At the EAM (force field) level, the (0001) surface of CoNi2 (space group P-3m1) (18.0 Å film) shows a surface energy of 2.76 J m⁻².

At the PET-OMat-S+D3(BJ) (machine-learned potential) level, a (010) slab of orthorhombic In<sub>3</sub>Lu<sub>2</sub>N<sub>5</sub> (space group Immm, #71) (film thickness 9.5 Å) shows a surface energy of 1.24 J m⁻².

At the GGA-PBE level, Pt<sub>Pd</sub> in monoclinic NiPdSi<sub>2</sub> (space group P2<sub>1</sub>/m, #11) (on 1 of 8 sublattice sites) shows a density of states within about 0.4 eV of the Fermi energy of 0.326 states/eV per atom.

At the Vashishta (force field) level, alpha-cristobalite SiO2 (space group P43212) shows a mean atomic volume of 13.5 Å3/atom. In the lab, SiO2 (P43212) shows a volume of 14.36 Å³/atom (301 K, diffraction).